Calculated properties

With SevenNet-l3i5 (machine-learned potential), we obtain for Li2TaNbO6 [R3] (-2% biaxial strain in the (0001) plane) a total energy per atom referenced to zero strain of 5.736 meV/atom and a mean in-plane normal stress in the tension-positive convention of -4.263 GPa.

Calculations on a free-standing 2D crystal of ZnGeBr6 with PBEsol yield a frequency of the lowest Γ-point optical mode (negative values denote imaginary frequencies) of 59.43 cm⁻¹.

With PBEsol, we obtain for Sn2LaNaO6 [P4/mmm, No. 123] a bulk modulus of 160 GPa.

With optB88-vdW, we obtain for a free-standing 2D crystal of germanium(II) selenide (GeSe) a frequency of the lowest Γ-point optical mode (negative values denote imaginary frequencies) of 174.4 cm⁻¹.

With HSE06, we obtain for Mo3WTe8 [Imm2, No. 44] a calculated minimum direct band gap of 1.304 eV.

Calculations on Nb2ZrHfO8 [P2/m, No. 10] with PET-OMat-S (machine-learned potential) yield a cell volume per atom of 11 Å^3/atom.

Calculations on TaScCl8 [P2, No. 3] with HSE06 yield a calculated minimum direct band gap of 3.240 eV.

With PBEsol, we obtain for Li2Na3F5 [R-3m, No. 166] an electron effective mass m* of 0.66 m₀.

Calculations on Nb2TaAsP2 [Cm, No. 8] (-1% axial strain in the [100] direction) with PBE yield a maximum first-shell Ta–neighbour separation r_max of 2.628 angstrom and a mean transverse strain ε_trans of 0.258 %.

Calculations on PbSrHf2O6 [P4mm] with PBEsol yield a cell volume per atom of 14 Å^3/atom.

With GW (G0W0@PBEsol), we obtain for GaBP2 [P3m1, No. 156] ((0001)-plane biaxial strain: +1%) a calculated minimum direct band gap of 1.629 eV.

Calculations on GeSi2O6 [C2, No. 5] (+1.2% axial strain in the [001] direction) with rigid-ion Morse (force field) yield a total energy per atom referenced to zero strain of 0.470 meV/atom and an axial stress under uniaxial loading (tensile positive) of 0.904 GPa.

With PBE, we obtain for YScSi2O7 [C2] (-2% biaxial strain in the (001) plane) a total energy per atom referenced to zero strain of 7.225 meV/atom and a mean in-plane normal stress in the tension-positive convention of -4.525 GPa.

With PBE, we obtain for ZnY [Pm-3m, No. 221] (fixed LaZn cell) a D(E) averaged from about 0.2 eV below to about 0.2 eV above E_F of 1.130 states/eV per atom, an arithmetic mean of the Voigt and Reuss shear moduli of 24.98 GPa, a polycrystalline Young's modulus (Hill) of 59.75 GPa, an elastic modulus C11 of 55.37 GPa, an elastic modulus C12 of 21.42 GPa and an elastic modulus C44 of 32.37 GPa. When unstrained ZnY (Pm-3m) is measured, the C11 is 99.7 GPa (single crystal, single-crystal measurement), the C12 is 46.5 GPa (single crystal, single-crystal measurement) and the C44 is 47.3 GPa (single crystal, single-crystal measurement).

With PBE0, we obtain for HAlO2 [Pmn21] a calculated band gap of 8.6 eV.

With PBE+D3(BJ), we obtain for NbReS4 [P-6m2] a heat of formation of -0.8 eV/atom.

Calculations on ZnCu2GeTe4 [I-4, No. 82] ((001)-plane biaxial strain: +1.6%) with HSE06 yield a calculated band gap of 0.4 eV.

Calculations on CrLaGe3 [P63/mmc, No. 194] ((0001)-plane biaxial strain: -3%) with r2SCAN+rVV10 (remark: doubtful) yield a total energy per atom referenced to zero strain of 30.07 meV/atom and a mean in-plane normal stress in the tension-positive convention of -8.869 GPa.

With PBE+U, we obtain for Pd7Eu3C2 [R-3m, No. 166] a heat of formation of -0.3 eV/atom.

With SCAN, we obtain for cubic KSF a calculated minimum direct band gap of 8.533 eV. Measurements on it find an optical gap of 9.6 eV (powder, 7.3 K, exciton peak in synchrotron VUV luminescence excitation spectrum).

Calculations on CuRuPtMo9 [P4mm, No. 99] with PBE yield a D(E) averaged from about 0.4 eV below to about 0.4 eV above E_F of 0.861 states/eV per atom.

Calculations on Cd3SrO4 [Pm-3m, No. 221] (fixed SrEu3O4 cell) with r2SCAN+rVV10 (remark: doubtful) yield a D(E) averaged from about 0.2 eV below to about 0.2 eV above E_F of 0.018 states/eV per atom.

With EAM (force field), we obtain for Mo6TaTi [P4/mmm, No. 123] (remark: without LO-TO splitting) a top zone-centre optical mode of 293 cm⁻¹.

With WC, we obtain for CoTiLa2O6 [Fm-3m, No. 225] (at 16 GPa) a calculated band gap of 0.0 eV.